Calculated properties

[r2SCAN meta-GGA] Nb₄CuGa (I422) (remark: without LO-TO splitting): highest optical phonon frequency at Γ = 285 cm-1
[r2SCAN meta-GGA] ordered ZnS₀.₅Se₀.₅ (I4̄2d), ε_biax = -1% in the (110) plane (remark: without LO-TO splitting): highest optical phonon frequency at Γ = 319 cm-1
[r2SCAN meta-GGA] InBN₂ (P4̄m2), ε_biax = +0.75% in the (110) plane (remark: without LO-TO splitting): highest optical phonon frequency at Γ = 887 cm-1
[PET-MAD-S 1.6 (machine-learned potential)] Al₃NPAs (Imm2) (remark: without LO-TO splitting): highest optical phonon frequency at Γ = 548 cm-1
[SevenNet-l3i5+D3(BJ) (machine-learned potential)] ordered GaSe₀.₅S₀.₅ (R3m), uniaxial [11̄00] strain of +1% (remark: without LO-TO splitting): highest optical phonon frequency at Γ = 312 cm-1; vs experimental value: unstrained GaSe0.5S0.5 (alloy, layered hexagonal, P63/mmc): highest zone-centre phonon = 340 cm⁻¹ (Raman spectroscopy)
[DFT (PBEsol)] SrAsH (P2₁/m), ε_biax = -0.8% in the (010) plane (remark: without LO-TO splitting): highest optical phonon frequency at Γ = 1861 cm-1
[GFN1-xTB (tight binding)] rock-salt titanium carbide, uniaxial [001] strain of -0.75% (remark: without LO-TO splitting): highest optical phonon frequency at Γ = 404 cm-1
[DFT-LDA] wurtzite MgTe (P63mc), -1% uniaxial strain along [11-20] (remark: without LO-TO splitting): highest optical phonon frequency at Γ = 270 cm-1